the study of a defect in DD-RSH-CAM (with r²SCAN's lattice and size correction) predicts that interstitial F in 3C-SiC (space group F-43m) has a defect's donor level by DD-RSH-CAM, below the conduction-band bottom of 1.16 eV, a defect's acceptor level by DD-RSH-CAM, above the valence-band top of 1.30 eV and a defect's deepest level by DD-RSH-CAM, from the nearer band edge of 1.16 eV.

DFT (r2SCAN) predicts that Bi3TaO7 (space group P-1) has a shear modulus of 49 GPa and a Young's modulus of 124 GPa.

hybrid DFT (HSE06) gives Ca2MnO7Si2 (space group P-42_1m, #113) a theoretical band gap of 4.52 eV.

DFT (r2SCAN) gives the (11-21) surface of CuInY (space group P-62m, #189) (remark: on the YCu side of (11−21), C next to Cu and Y, O to Y) a barrier to splitting adsorbed CO2 in r2SCAN of 0.78 eV and a transition-state energy for splitting CO2 in r2SCAN of -1.56 eV.

hybrid DFT (HSE06) predicts that Ga7La8O24Rh (space group P-1, #2) has a theoretical band gap of 4.37 eV.

DFT (r2SCAN) predicts that Lu3Y (space group P63/mmc) has a density of 8.38 g/cm³, an energy above competing phases of 8 meV/atom, a cohesive energy of 4.27 eV/atom and a states at Fermi level of 0.83 per eV per atom.

DFT (r2SCAN) gives Ca5TiSn4(BO3)10 (space group P-1) a volume of 10.9 Å³ per atom.

r²SCAN+rVV10 predicts that Bi4La2O9 (space group C2, #5) has a volume of 16.6 Å³ per atom.

r²SCAN+rVV10 predicts that the (001) surface of Ge5Li4O12 (space group P-1, #2) (remark: about 1.5 eV less on a face of like energy) has a semilocal electron affinity of 4.03 eV and a semilocal ionisation energy of 7.92 eV.

DFT (r2SCAN) gives the (011) surface of CuNi6Zr2 (space group C2/m, #12) (without spin polarization) a surface energy of 2.38 J/m².

hybrid DFT (HSE06) predicts that Li2O14P4Sn3 (space group P-1, #2) has a formation energy of -2.06 eV per atom.

DFT (r2SCAN) predicts that the neutral yttrium vacancy in Ir2MgY2 (space group P4/mbm, #127) has a change of the net moment by a vacancy of 0.00 μB.

r²SCAN+U predicts that the (331) surface of pyrochlore Lu2O7V2 (remark: may be polar) has a surface energy of 1.16 J/m².

BEEF-vdW predicts that Co3S4 (space group Fd-3m) has a net magnetic moment of 0.00 μB per atom.

DFT (r2SCAN) predicts that LiLa2S3 (space group C2/m) has a shear modulus of 29 GPa and a Young's modulus of 74 GPa.

DFT (r2SCAN) predicts that BaMgO2 (space group P3_121, #152) has a volume of 17.0 Å³ per atom.

r²SCAN, with faces that a learned potential relaxed and DFT didn't gives AgCdZr2 (space group P4mm, #99) a formation energy of a 5 nm particle, from slabs that a learned potential relaxed and DFT didn't of 0.146 eV per atom.

RPBE gives the (0001) surface of Ag2Tb2Zn15 (space group R-3m, #166) (remark: on the TbZn3 side of (0001), next to Tb and Zn) an energy of CH4's fragments side by side in RPBE of 0.63 eV.

DFT (r2SCAN) predicts that Cu2GeS2Te (space group Cc, #9) has a shear modulus of 33 GPa and a Young's modulus of 85 GPa.

GW (G0W0@r²SCAN) predicts that Se4SnSr2 (space group Ama2, #40) (start: r²SCAN) has a theoretical band gap of 3.36 eV.

DFT (r2SCAN) gives the (10-12) surface of CdHf4N3 (space group P6_3/mmc, #194) a surface energy of 1.90 J/m².

DFT (r2SCAN) gives VSi2 (space group Cmcm) a shear modulus of 110 GPa and a Young's modulus of 269 GPa. Experiment gives VSi2 (P6222) a shear modulus of 147.9 GPa (single crystal, Hill average of measured single-crystal elastic constants) and a Young's modulus of 331 GPa.

DFT (r2SCAN) predicts that the neutral nitrogen vacancy in Hf2N3Sc (space group P6_3mc, #186) (nitrogen-rich environment) has a formation energy of 4.00 eV.

DFT (r2SCAN) gives the (21-31) surface of La3CdAlS7 (space group P63) a surface energy of 0.70 J/m².

a search for surface states (r²SCAN) predicts that MgZrN2 (space group R-3m) has a theoretical part of the gap that surface states fill of 0.13 eV, a theoretical reach of filled surface states into the gap of 0.13 eV and a theoretical reach of empty surface states into the gap of 0.00 eV.

DFT (r2SCAN) predicts that CsCl-type RhSm has a volume of 21.0 Å³ per atom. Measurements on it find a volume of 20.78 Å³/atom (diffraction).

DFT (r2SCAN) predicts that the (01-12) surface of AgAl2Yb (space group R-3m, #166) (remark: on (01−12), nearest to Al) has an energy of CH4's fragments side by side in r2SCAN of -0.23 eV.

r²SCAN+rVV10 predicts that baddeleyite-type hafnia has a bulk modulus of 193 GPa. As measured, it has a bulk modulus of 195 GPa (X-ray diffraction under pressure).

the study of doping limits (r²SCAN, against HSE06's band edges) predicts that Nd2S3 (space group Pnma) has a n-type doping limit below the conduction-band bottom of -1.47 eV and a p-type doping limit above the valence-band top of 0.16 eV.

DFT (r2SCAN) predicts that the neutral oxygen vacancy in double perovskite InO6ReSr2 (oxygen-rich environment) has a formation energy of 4.63 eV.

HSE06, as a correction to r²SCAN+U+rVV10 gives the (01-12) surface of Mg2Ni2O9Ta2 (space group P-3c1, #165) an ionisation energy by HSE06 of 7.70 eV and an electron affinity by HSE06 of 2.62 eV.

DFT (r2SCAN) gives LiNb4S8 (space group R3m) a volume of 19.4 Å³ per atom.